Computed values

According to PBE, a (110)-oriented TiTa surface (#221) (film 4.6 angstroms in thickness) has an average distance from each atom to its closest neighbor of 2.611 Å, a slab thickness d between the centres of the outermost atoms of 2.372 Å and a shortest interatomic distance of 2.611 Å.
According to PBEsol, Sb4Se3Te3 (#12) (remark: doubtful: the k-points may have missed a band edge, or a crossing of bands) has a calculated width of the largest electronic gap close to EF of 0.230 eV and a calculated highest occupied to lowest unoccupied eigenvalue gap of 0.230 eV. As measured, Sb2Se1.5Te1.5 (alloy) has an optical gap of 0.09 eV (optical properties).
According to PBE, a (010)-oriented Ga3Sb2P surface (#44) (film 12.5 angstroms in thickness) (remark: doubtful: it includes the strain energy of another functional's geometry) has a surface energy σ of 0.46 J/m2.
According to PBEsol, Hg3Cd3S5Se (#156) has a lattice constant a of 4.176 Å and a unit-cell parameter c of 20.45 Å.
At the PBE level, a (11-20)-oriented WHfC surface (#156) (film 4.7 angstroms in thickness) shows a work function φ of 3.51 eV.
According to r2SCAN, BaSrHfTiO6 (Pmmm) has a CBM effective mass of 0.71 mₑ.
At the r2SCAN level, the (111) surface of TaRu3 (Pm-3m) (4.5 Å film) shows a density of electronic states g(E) within roughly 0.2 eV on either side of the Fermi level of 1.121 states/eV per atom.
According to PBEsol, N_C in B1 tantalum monocarbide (on 1 of 16 sublattice sites) has a density of electronic states g(E) within roughly 0.4 eV on either side of the Fermi level of 0.294 states/eV per atom.
At the rev-vdW-DF2 level, a freestanding sheet of SnGeSe2 (#26) (3-layer stack) shows a cleaving energy of 0.56 J/m2.
According to PBEsol, a (110)-oriented zincblende gallium(III) nitride surface (#216) (film 6.4 angstroms in thickness) has an EA of 4.20 eV. In the lab, GaN (wurtzite, P63mc) shows an electron affinity of 4.2 eV.
According to PBE+D3(BJ), Ga2In2SSe3 (#156) has a compression modulus of 29 GPa.
At the revPBE+D3(BJ) level, a (11-20)-oriented wurtzite cadmium(II) telluride surface (film 9.3 angstroms in thickness) shows an ionisation energy of 5.00 eV. Experimentally, CdTe (F-43m) has an ionisation energy of 5.7 eV.
According to PBE, Sr2HgBi2 (Ibam) has a density of electronic states g(E) within roughly 0.4 eV on either side of the Fermi level of 0.212 states/eV per atom.
According to PBE0@PBE, a thin (11-20)-oriented layer of cesium magnesium trichloride (~7 Å thick, indexed on the ordered crystal's axes) has an ionisation energy of 8.19 eV.
At the r2SCAN level, InAl2Sc3N6 (#8) shows a CBM effective mass of 0.47 mₑ.
At the WC level, Ti6CN5 (#65) shows a density of electronic states g(E) within roughly 0.4 eV on either side of the Fermi level of 0.385 states/eV per atom.
At the revPBE+D3(BJ) level, a thin (001)-oriented layer of sodium thallide (approximately 8 Å thick, with Rb on the outermost Na sites) shows a work function φ of 1.81 eV.
According to r2SCAN, Sb_Cd in cadmium tin diphosphide (#160) (on 1 of 7 sublattice sites) has a density of electronic states g(E) within roughly 0.4 eV on either side of the Fermi level of 0.154 states/eV per atom.
According to PBEsol, a (11-20)-oriented In3PAs2 surface (#156) (film 6.4 angstroms in thickness) has a calculated band gap of 0.40 eV. As measured, bulk In3PAs2 (alloy, F-43m) has a band gap of 0.7 eV (0 K, transmission edge and photoluminescence).
At the LDA level, a sheet of alpha-GeSe (Pnma) (1 layer) shows an EA of 3.54 eV. Experiment gives GeSe (Pnma) an electron affinity of 4.27 eV (ionisation energy less the band gap).
At the PBEsol level, v_W^0 in MoWSi4 (#65) (48-atom supercell) shows a density of electronic states g(E) within roughly 0.4 eV on either side of the Fermi level of 0.097 states/eV per atom.
At the rev-vdW-DF2 level, NbInS2Se2 (#6) shows a density of electronic states g(E) within roughly 0.4 eV on either side of the Fermi level of 0.276 states/eV per atom.
At the PBEsol level, a (100)-oriented AlGa2As2Sb surface (#31) (film 4.1 angstroms in thickness) shows a calculated band gap of 1.47 eV.
At the PBEsol level, Mo3Nb2ZrC6 (#10) shows an E_f of -0.33 eV atom⁻¹.
At the bond-order (force field) level, zinc telluride (#216) shows a volume of 27.4 Å3/atom. As measured, it has a volume of 28.08 Å³/atom (diffraction).
At the r2SCAN level, Sn substituting for Ge in Mn2IrGe (F-43m) (1 in 8) shows a density of electronic states g(E) within roughly 0.4 eV on either side of the Fermi level of 0.821 states/eV per atom, a spin polarization P close to the Fermi level of -40.30 %, a M_tot per cell of 56.19 Bohr magnetons and a maximum spin magnetic moment on a single atom of 3.430 Bohr magnetons.
At the PBE level, Al4P2AsSb (#8) shows a longitudinal sound speed in the polycrystalline material of 6.115 km s⁻¹, a polycrystalline shear wave velocity of 3.496 km s⁻¹ and an elastic-constant Debye temperature TD of 402.9 K.
At the PBEsol level, Pb_Sb in SbFeO3 (#161) (on 1 of 6 sublattice sites) shows a calculated highest occupied to lowest unoccupied eigenvalue gap of 0.000 eV and a calculated width of the largest electronic gap close to EF of 0.258 eV.
According to BLYP, the (001) surface of β-FeB (Pnma) (6.0 Å film) has a work function φ of 4.16 eV. As measured, FeB (Pnma) has a work function of 3.6 eV.
According to PBEsol, a thin (11-20)-oriented layer of AlGaP2 (~8 Å thick ({110} of the parent cubic lattice)) has a lattice constant a of 6.681 Å, a lattice parameter b of 6.681 Å, an average distance from each atom to its closest neighbor of 2.332 Å and a distance between the outermost atomic planes of 6.239 Å.
According to PBE, the (101) surface of ZnIn2 (I4/mcm) (8.7 Å film) has a surface energy σ of 0.44 J/m2.
At the PBE level, a (100)-oriented SnGeO4 surface (#65) (film 9.7 angstroms in thickness) shows an EA of 7.05 eV.